compound; symmetry; case; theory; remark; result; experiment
MnWB4; P21/m; -; LDA; doubtful: it includes the strain energy of another functional's geometry; formation energy per atom -0.28 eV/atom; -
SrCaSnO4; Cmcm; -; HSE06; -; average Ca nearest-neighbor distance 2.247 Å; -
PbSnO3; R-3; -; HSE06; doubtful: it relaxed to a cell whose proportions differ from the given one's by over 8%; calculated smallest valence-to-conduction band gap at the same k-point 4.419 eV; PbSnO3 (Fd-3m): band gap = 2.8 eV (powder, UV-vis diffuse reflectance)
Hf3ZrN3; R3m; arsenic at the nitrogen position (As_N) (site 3 of 3), 1 in 12; PBEsol; -; N(E) within ~0.4 eV of E_F 0.437 states/eV per atom; -
Rh3Cu7; C2/m; -; SG4; doubtful: it includes the strain energy of another functional's geometry; formation energy per atom 0.08 eV/atom; -
SrRh2B2N; I4/mmm; potassium at the strontium position (K_Sr), 1 in 5; r2SCAN+D3(BJ)-ATM; -; N(E) within ~0.4 eV of E_F 0.290 states/eV per atom; -
Y2PtAl; P4/mmm; (110) facet, 7.5 Å film; HSE06; doubtful: it includes the strain energy of another functional's geometry; surface energy 1.23 J/m2; -
CsRb2TaS2Se2; Fmm2; -; MACE-MPA-0 (machine-learned potential); -; "speed of sound (shear waves, polycrystal) 1.226 km s⁻¹; Debye temperature (elastic) 122.8 K"; -
Hf2TiS4Se2; P-3m1; -; r2SCAN; doubtful: it includes the strain energy of another functional's geometry; formation energy per atom -1.60 eV/atom; -
GaAl2N2As; P3m1; mercury at the aluminum position (Hg_Al) (site 3 of 4), 1 in 16; r2SCAN; -; "length of lattice vector a 3.382 Å; unit-cell edge length c 17.16 Å; avg. dopant–NN distance (4 neighbors) 2.274 Å; ΔV_atom/V_atom 1.722 %"; -
SnAu; Pm-3m; (110) facet, 7.4 Å film; r2SCAN; -; surface energy 0.40 J/m2; -
Ti3InN; C2/m; (010) surface, 6.2 Å film; HSE06; -; N(E) within ~0.2 eV of E_F 0.501 states/eV per atom; -
Ta2RuPdSn2; I-42d; -; PBEsol; -; "C44 75.17 GPa; maximum zone-centre vibrational frequency of the computational cell 239.8 cm^-1; polycrystalline Poisson's ratio ν (Hill average) 0.324; longitudinal sound speed in the polycrystalline material 4.796 km s⁻¹; speed of sound (shear waves, polycrystal) 2.446 km s⁻¹; Debye temperature (elastic) 303.6 K"; -
Pt2Cu5Ge; Pbam; (100) surface, 7.9 Å film; PET-OMat-S (machine-learned potential); -; surface energy 1.60 J/m2; -
Mg8Si3Ge; Pm-3m; -; r2SCAN; -; incompressibility 59 GPa; -
Mg2CdS2Se; Cmc21; (010) facet, 10.7 Å film; PBEsol; -; CBM depth below vacuum 3.85 eV; -
Rb4I7Cl; Amm2; -; PBEsol; -; "average high-frequency dielectric constant 4.510; long-wavelength refractive index n_∞ averaged over polarisation directions 2.124"; -
SiGe; Pnnm; (001) facet, 7.9 Å film, hydrogen-capped; r2SCAN; -; calculated bandgap energy 1.45 eV; Si0.5Ge0.5 (alloy, amorphous): optical gap = 1.45 eV (film, hydrogenated a-Si,Ge:H, about 50 at.% Ge, glow discharge, Tauc plot)
SnSeTe; C2/m; (100) facet, 11.6 Å film; HSE06; doubtful: it includes the strain energy of another functional's geometry; surface energy -0.08 J/m2; -
GaB5P6; P3m1; oxygen at the phosphorus position (O_P) (site 2 of 6), 5.56% O; HISS; -; N(E) within ~0.4 eV of E_F 0.026 states/eV per atom; -
Ti2TaZn6; P6/mmm; (10-10) surface, 18.9 Å film; HSE06; doubtful: it includes the strain energy of another functional's geometry; surface energy 1.68 J/m2; -
LaPtAuSi2; P4/nmm; (100) facet, 12.9 Å film; HISS+SOC; doubtful: it includes the strain energy of another functional's geometry; surface energy 1.51 J/m2; -
BaSiF6; Fm-3m; (110) facet, 12.1 Å film; HISS+SOC; -; calculated smallest valence-to-conduction band gap at the same k-point 8.044 eV; -
NbPt12Zn3; P4/mmm; neutral Zn vacancy (site 2 of 2), 32-atom cell; r2SCAN-L; -; N(E) within ~0.4 eV of E_F 0.733 states/eV per atom; -
YInBi2; -; (110) film, about 9 Å thick, with Sc for the outermost Y; LDA; doubtful; N(E) within ~0.2 eV of E_F 0.592 states/eV per atom; -
Sn2PtS3Se3; P3m1; P substituting for Se (site 1 of 3), 1 in 12; HSE06+D3(BJ); -; "calculated energy gap between occupied and unoccupied states 0.000 eV; net μ_spin per cell 1 Bohr magnetons; largest on-site spin moment 0.238 Bohr magnetons"; -
Cd4As5P3; P1; -; AM05; doubtful: it includes the strain energy of another functional's geometry; formation energy per atom -0.03 eV/atom; -
Pt5Pd4; Immm; (010) surface, 16.5 Å film; r2SCAN; -; "average nearest-neighbor distance 2.713 Å; vertical distance between the film's topmost and bottommost nuclei 15.36 Å; min. internuclear distance 2.668 Å"; -
Nb3Au; P4/mmm; (110) facet, 9.5 Å film; r2SCAN; -; surface energy 2.00 J/m2; -
In7GaSe8; R3m; freestanding sheet, 1 layer; rev-vdW-DF2; doubtful; ionisation energy 6.10 eV; -
SrLaCoH6; F-43m; (110) surface, 7.7 Å film; HSE06; doubtful: it includes the strain energy of another functional's geometry; surface energy 0.89 J/m2; -
La2Sc2Bi2P; I4/mmm; As substituting for Bi, 1 in 10; r2SCAN; -; substitution energy -0.30 eV; -